First-principles data

Within DFT-PBEsol, a neutral Sn vacancy in Pd4NiCuSn2 (Pmmm) (32-atom cell) (remark: doubtful: the average over energy may be far from the value at the Fermi level itself, and can even change the other way) is found to have a DOS near E_F (about ±0.4 eV) of 0.468 states/eV per atom.
The Ge_Al defect in ZrNbAlC (P-3m1, #164) (on 1 of 8 sublattice sites) was studied in DFT-PBEsol, where its DOS near E_F (about ±0.4 eV) equals 0.374 states/eV per atom.
Cd substituting for Ti in Ti3Pt (Pm-3n) (1 in 24) was studied in DFT-r2SCAN, where its DOS near E_F (about ±0.4 eV) equals 1.088 states/eV per atom.
Within DFT (LDA), Ti3WSi8 (C222, #21) is found to have a DOS near E_F (about ±0.4 eV) of 0.344 states/eV per atom.
Within GFN1-xTB (tight binding), 1T-NbS2 (P-3m1, #164) is found to have a DOS near E_F (about ±0.4 eV) of 0.935 states/eV per atom.
Within DFT-PBEsol, the P_Te defect in ScPd5Te (P4/mmm, #123) (on 1 of 4 sublattice sites) is found to have a DOS near E_F (about ±0.4 eV) of 0.342 states/eV per atom.
Sc3PtNi2 (P4/mmm) was studied in DFT-HSE06, where its DOS near E_F (about ±0.4 eV) equals 0.499 states/eV per atom.
Within TASK, Hf6Zr2CN7 (Pmmm, #47) is found to have a DOS near E_F (about ±0.4 eV) of 0.250 states/eV per atom.
The Pt_Ga defect in D019 Fe3Ga (P63/mmc, #194) (on 1 of 6 sublattice sites) was studied in DFT-r2SCAN, where its DOS near E_F (about ±0.4 eV) equals 0.660 states/eV per atom, its spin polarization ratio near the Fermi energy equals -49.09 %, its M_tot per cell equals 43.78 Bohr magnetons and its maximum site-projected spin moment equals 2.537 Bohr magnetons.
The F_O defect in Y3O (R-3c, #167) (on 1 of 8 sublattice sites) was studied in BEEF-vdW, where its DOS near E_F (about ±0.4 eV) equals 1.097 states/eV per atom.
Within rSCAN, the Ge_Si^{0} defect in MoGeSi (P4/nmm, #129) (24-atom supercell) is found to have a DOS near E_F (about ±0.4 eV) of 0.128 states/eV per atom.
Within DFT-r2SCAN, Sc2Pd5Au5 (C2/m, #12) is found to have a DOS near E_F (about ±0.4 eV) of 0.301 states/eV per atom.
Hf3Zr2S6Te4 (P1, #1) was studied in DFT-r2SCAN, where its DOS near E_F (about ±0.4 eV) equals 0.197 states/eV per atom.
The v_Zr^{0} defect (site 2 of 2) in Zr4SnC2Se (P-6m2, #187) (32-atom supercell) was studied in DFT-PBEsol (remark: doubtful), where its DOS near E_F (about ±0.4 eV) equals 0.287 states/eV per atom.
Within DFT-PBEsol, the Pt_Pd defect in B2 PdCu (on 1 of 16 sublattice sites) is found to have a DOS near E_F (about ±0.4 eV) of 1.124 states/eV per atom.
Within DFT (LDA), the v_Mg^{0} defect in MgSc4Cu5 (P4/mmm, #123) (40-atom supercell) is found to have a DOS near E_F (about ±0.4 eV) of 0.825 states/eV per atom.
Pt substituting for Y in CrB-type YSi (Cmcm) (25% Pt) was studied in DFT-r2SCAN, where its DOS near E_F (about ±0.4 eV) equals 0.507 states/eV per atom.
The Ag_Ni^{0} defect (next to 6 Te) in Ni2AgTe3 (P-3m1, #164) (36-atom supercell) was studied in DFT-PBEsol, where its DOS near E_F (about ±0.4 eV) equals 0.387 states/eV per atom.
Within DFT-r2SCAN, Mn2CoSn (F-43m, #216) (remark: doubtful: the run may have ended in a false, metastable or unconverged electronic or spin state) is found to have a DOS near E_F (about ±0.4 eV) of 0.412 states/eV per atom, a spin polarization ratio near the Fermi energy of -14.06 % and a maximum site-projected spin moment of 3.921 Bohr magnetons.
Within r2SCAN+SOC, MgPt5Ga (P4/mmm, #123) is found to have a DOS near E_F (about ±0.4 eV) of 0.732 states/eV per atom.
Within DFT-PBEsol, the v_Ga^{0} defect in IrPdCuGa (F-43m, #216) (32-atom supercell) is found to have a DOS near E_F (about ±0.4 eV) of 0.656 states/eV per atom.
Within r2SCAN+SOC, the v_Pd^{0} defect in LaPdAuAg (R3m, #160) (32-atom supercell) is found to have a DOS near E_F (about ±0.4 eV) of 0.408 states/eV per atom.
Within vdW-DF-cx, the Si_Ge defect in Mg2Cu3Ge (R-3m, #166) (on 1 of 4 sublattice sites) is found to have a DOS near E_F (about ±0.4 eV) of 0.256 states/eV per atom.
Within r2SCAN+SOC, Ag2V3S6Se (P31m, #157) is found to have a DOS near E_F (about ±0.4 eV) of 0.464 states/eV per atom.
The Cu_Fe defect (site 3 of 3) in Fe4CoNi11 (P4/mmm, #123) (with 12.5% copper) was studied in DFT-PBEsol, where its DOS near E_F (about ±0.4 eV) equals 0.855 states/eV per atom, its spin polarization ratio near the Fermi energy equals -56.58 %, its M_tot per cell equals 36.97 Bohr magnetons and its maximum site-projected spin moment equals 2.869 Bohr magnetons.
The v_Pt^{0} defect in RuPtO4 (I41md, #109) (24-atom supercell) was studied in r2SCAN+D3(BJ), where its DOS near E_F (about ±0.4 eV) equals 0.519 states/eV per atom.
Within DFT-PBEsol, the C_Ge defect in Cu2GeTe3 (Cm, #8) (on 1 of 5 sublattice sites) is found to have a DOS near E_F (about ±0.4 eV) of 0.271 states/eV per atom.
Within DFT-HSE06, L12 AuCu3 (Pm-3m, #221) is found to have a DOS near E_F (about ±0.4 eV) of 0.225 states/eV per atom.
Within HSEsol, hexagonal TaSi2 is found to have a DOS near E_F (about ±0.4 eV) of 0.239 states/eV per atom, an isotropic shear modulus μ (Hill approximation) of 165.8 GPa, a Young's modulus E in the Hill approximation of 393.6 GPa, a C11 of 408.8 GPa, a C12 of 88.28 GPa and a C13 of 94.43 GPa. In experiments on it, the shear modulus is 151 GPa (295 K, resonant ultrasound spectroscopy), the Young's modulus is 359 GPa (295 K, resonant ultrasound spectroscopy), the C11 is 375.3 GPa (resonant ultrasound spectroscopy), the C12 is 78.4 GPa (resonant ultrasound spectroscopy) and the C13 is 90.1 GPa (resonant ultrasound spectroscopy).
NiAu3 (C2/m, #12) was studied in HSE12s, where its DOS near E_F (about ±0.4 eV) equals 0.321 states/eV per atom.
Within DFT-PBEsol, VNi2Si3 (P-4m2, #115) is found to have a DOS near E_F (about ±0.4 eV) of 0.671 states/eV per atom.
Within HSE06+D3(BJ), the Va_S^{0} defect (site 1 of 3) in VSnS3Te (P3m1, #156) (24-atom supercell) (remark: doubtful: the cell, or its vacuum, may be too small for this result) is found to have a DOS near E_F (about ±0.4 eV) of 0.107 states/eV per atom, a spin polarization ratio near the Fermi energy of 20.32 %, a M_tot per cell of 4 Bohr magnetons and a maximum site-projected spin moment of 1.771 Bohr magnetons.